{"compound": "C10H16N2O2", "space_group": "P-1, No. 2", "system": "under 1 GPa", "experiment": "C10H16N2O2 (P-1) at ambient pressure: volume = 8.25 Å³/atom (150 K, diffraction)", "method": "BEEF-vdW", "V/N [A^3/atom]": 8.4}
{"compound": "Fe2PtAlC", "space_group": "P4/mmm", "method": "MS-PBEl", "remark": "doubtful: the cell isn't fully relaxed", "V/N [A^3/atom]": 11.8}
{"compound": "IrGe", "space_group": "Pnma, No. 62", "experiment": "volume = 15.37 Å³/atom (diffraction)", "method": "r2SCAN meta-GGA", "V/N [A^3/atom]": 15.6}
{"compound": "Y2InGa2P5", "space_group": "I4mm, No. 107", "method": "DFT (PBEsol)", "V/N [A^3/atom]": 19.8}
{"compound": "MoRu5", "space_group": "Cmmm, No. 65", "method": "r2SCAN meta-GGA", "V/N [A^3/atom]": 13.9}
{"compound": "MnFeCoNi5", "space_group": "P4/mmm", "method": "PET-OMat-S (machine-learned potential)", "V/N [A^3/atom]": 11.1}
{"compound": "C10H8Cl2F2N2Pt", "space_group": "P-1, No. 2", "system": "under 0.5 GPa", "experiment": "C10H8Cl2F2N2Pt (P-1) at ambient pressure: volume = 11.95 Å³/atom (150 K, diffraction)", "method": "r2SCAN+rVV10", "V/N [A^3/atom]": 11.0}
{"compound": "Ga2AlB2P5", "space_group": "R3m, No. 160", "method": "DFT (PBEsol)", "V/N [A^3/atom]": 16.6}